{"compound": "iron cobalt palladium phosphide FeCoPd2P2", "space_group": "P-4m2", "method": "HSE06", "calculated VBM–CBM gap [eV]": 0.00}
{"compound": "chalcopyrite CuGaTe2", "system": "-0.75% axial strain in the [001] direction", "method": "optB88-vdW", "calculated VBM–CBM gap [eV]": 0.00, "measured": "unstrained CuGaTe2 (chalcopyrite, I-42d): band gap 1.18 eV"}
{"compound": "WTiS2Se2", "space_group": "P3m1", "method": "PBEsol+SOC", "calculated VBM–CBM gap [eV]": 0.00}
{"compound": "Ta-Cu-Al compound TaCu6Al", "space_group": "P4/mmm", "system": "cell parameters taken from TaPd6Al", "method": "LDA", "calculated VBM–CBM gap [eV]": 0.00}
{"compound": "Cs2PbS2O8", "space_group": "R-3m", "method": "HSE06", "calculated VBM–CBM gap [eV]": 5.89}
{"compound": "Y4ScInN6", "space_group": "Pm", "method": "PBEsol", "calculated VBM–CBM gap [eV]": 0.53}
{"compound": "ordered AlAs0.25Sb0.75", "space_group": "Pmm2", "system": "cell parameters taken from Ga4AsSb3", "method": "HSE06", "calculated VBM–CBM gap [eV]": 1.48}
{"compound": "α-MgH2", "space_group": "P4_2/mnm", "system": "external pressure of 1.5 GPa", "method": "HSE06", "calculated VBM–CBM gap [eV]": 4.95}
{"compound": "zirconium copper sulfide ZrCu3S4", "space_group": "P-43m", "system": "cell parameters taken from TiCu3S4", "method": "SOGGA", "calculated VBM–CBM gap [eV]": 0.00}
{"compound": "Hf-Au-In compound HfAu2In", "space_group": "P4/mmm", "method": "r²SCAN-L", "calculated VBM–CBM gap [eV]": 0.00}
{"compound": "Sn4Se3S", "space_group": "Cm", "method": "PBEsol", "calculated VBM–CBM gap [eV]": 0.63, "measured": "Sn4Se3S (alloy, Pnma): band gap 0.99 eV (77 K)"}
{"compound": "Mg4Bi2AsPO12", "space_group": "Amm2", "method": "HSE06", "calculated VBM–CBM gap [eV]": 4.95}
{"compound": "stannite Cu2HgSnTe4", "method": "SOGGA", "calculated VBM–CBM gap [eV]": 0.00}
{"compound": "sodium lutetium fluoride Na3LuF6", "space_group": "R3", "method": "HSE06", "calculated VBM–CBM gap [eV]": 8.53}
{"compound": "BaPdO3", "space_group": "R-3", "system": "on the lattice of CaPdO3", "method": "TPSS", "calculated VBM–CBM gap [eV]": 0.76}
{"compound": "YB2C2", "space_group": "I4/mcm", "method": "r2SCAN", "calculated VBM–CBM gap [eV]": 0.00, "measured": "YB2C2 (phase not stated): band gap 0 eV (a metal, no gap)"}
{"compound": "barium titanium oxide BaTiO3", "space_group": "R-3", "method": "r2SCAN", "calculated VBM–CBM gap [eV]": 3.95, "measured": "BaTiO3 (P4mm): band gap 3.3 eV (n-type)"}
{"compound": "ordered Cd0.2Zn0.8S0.2Te0.8", "space_group": "Imm2", "method": "HSE06", "calculated VBM–CBM gap [eV]": 1.90}
{"compound": "gamma′-GaSe", "space_group": "R-3m", "method": "HSEsol", "calculated VBM–CBM gap [eV]": 1.63, "measured": "GaSe (layered): band gap 2.05 eV"}
{"compound": "GaBr2I", "space_group": "P-1", "system": "external pressure of 8 GPa", "method": "LDA", "calculated VBM–CBM gap [eV]": 1.24}
{"compound": "magnesium bismuth hafnium oxide MgBi2HfO6", "space_group": "R3", "method": "r2SCAN", "calculated VBM–CBM gap [eV]": 3.54}
{"compound": "Cs2KMoCl6", "space_group": "Fm-3m", "method": "HSE06", "calculated VBM–CBM gap [eV]": 3.63}
{"compound": "calcium hafnium oxide Ca2Hf3O8", "space_group": "C2/m", "method": "HSE12", "calculated VBM–CBM gap [eV]": 6.33}
{"compound": "B3AlP3As", "space_group": "Amm2", "system": "external pressure of 4.5 GPa", "method": "GFN1-xTB (tight binding)", "calculated VBM–CBM gap [eV]": 0.00}
{"compound": "NaSr2SbO", "space_group": "P4/mmm", "method": "HSE06", "calculated VBM–CBM gap [eV]": 1.03}
{"compound": "CuAu-ordered CuInS2", "system": "+1% equibiaxial strain in (100)", "method": "BEEF-vdW", "calculated VBM–CBM gap [eV]": 0.00, "measured": "unstrained CuInS2 (chalcopyrite): band gap 1.5 eV (direct, rounded value)"}
{"compound": "gallium aluminum telluride Ga2AlTe3", "space_group": "C2/m", "system": "+2.4% axial strain in the [010] direction", "method": "HSE06+D3(BJ)", "calculated VBM–CBM gap [eV]": 1.69}
{"compound": "barium tantalum nitride BaTaN2", "space_group": "R-3m", "method": "BEEF-vdW", "calculated VBM–CBM gap [eV]": 0.00}
{"compound": "h-BN", "system": "+3% shear deformation between [11-20] and [1-100]", "method": "HSE06", "calculated VBM–CBM gap [eV]": 5.40, "measured": "unstrained BN (hexagonal, P63/mmc): band gap 6.4 eV (approximate)"}
{"compound": "Ba2CdO3", "space_group": "Immm", "method": "SCAN+rVV10", "calculated VBM–CBM gap [eV]": 2.22}
{"compound": "cesium tin bromide CsSnBr3", "space_group": "I4/mcm", "method": "HISS", "calculated VBM–CBM gap [eV]": 1.27}
{"compound": "ZrTi2Pt3Si3", "space_group": "P3m1", "system": "+2% biaxial strain in the (0001) plane", "method": "PBEsol0", "calculated VBM–CBM gap [eV]": 2.26}